DFT results

crystal; space group; system; theory; elastic Debye temperature θD [K]; measured
alpha-Pt2Si; -; at 5 GPa; PBEsol; 295.9; -
RuAl2; I4/mmm; -; PET-OMAD-S (machine-learned potential); 574.5; RuAl2 (orthorhombic TiSi2 type, Fddd): Debye temperature 520 K (ceramic, from elastic constants, ultrasonic pulse echo)
Cu2RhPt; I4/mmm; -; PBEsol; 313.4; -
SrGaGeH; P3m1; +3% biaxial strain in the (0001) plane; PBEsol; 337.1; -
AlB2-type ScB2; P6/mmm; -; PBEsol; 1124; Debye temperature 790 K (calorimetric)
MoSb; P-6m2; -; PBEsol; 360.7; -
VTiC; R3m; -; PBEsol; 441.6; -
Rb3LiI4; Pm-3m; -; PET-OMAD-S (machine-learned potential); 118.5; -
PdCd; P4/mmm; -; PBEsol; 268.8; -
TiVC2; P4/mmm; -; PBEsol; 977.3; -
SnGeO4; Cmmm; -; PBEsol; 602.0; -
RhIrAgCu; P3m1; -; PBEsol; 337.4; -